Within r2SCAN+rVV10, CdGa$_2$Cl$_8$ (Pc) is found to have a bulk modulus K of 14 GPa.
CoPt5 (P4/mmm) was studied in r²SCAN, where its bulk modulus K equals 253 GPa.
α-Fe$_6$Ga$_5$ was studied in r²SCAN, where its bulk modulus K equals 136 GPa.
Within r2SCAN+rVV10, La$_5$BiTe$_4$ (I4/mmm) is found to have a bulk modulus K of 59 GPa.
Within r2SCAN+rVV10, Rb2CuTaTe4 (Fddd) is found to have a bulk modulus K of 18 GPa.
Measurements on Mo2Ga2C (P63/mmc) find a bulk modulus of 139 GPa (synchrotron X-ray diffraction in a diamond anvil cell). Mo$_2$Ga$_2$C (P6$_3$/mmc) was studied in r²SCAN, where its bulk modulus K equals 166 GPa.
HfPtAl (Pnma) was studied in r²SCAN, where its bulk modulus K equals 171 GPa.
TiWRe (I4mm) was studied in r2SCAN+rVV10, where its bulk modulus K equals 262 GPa.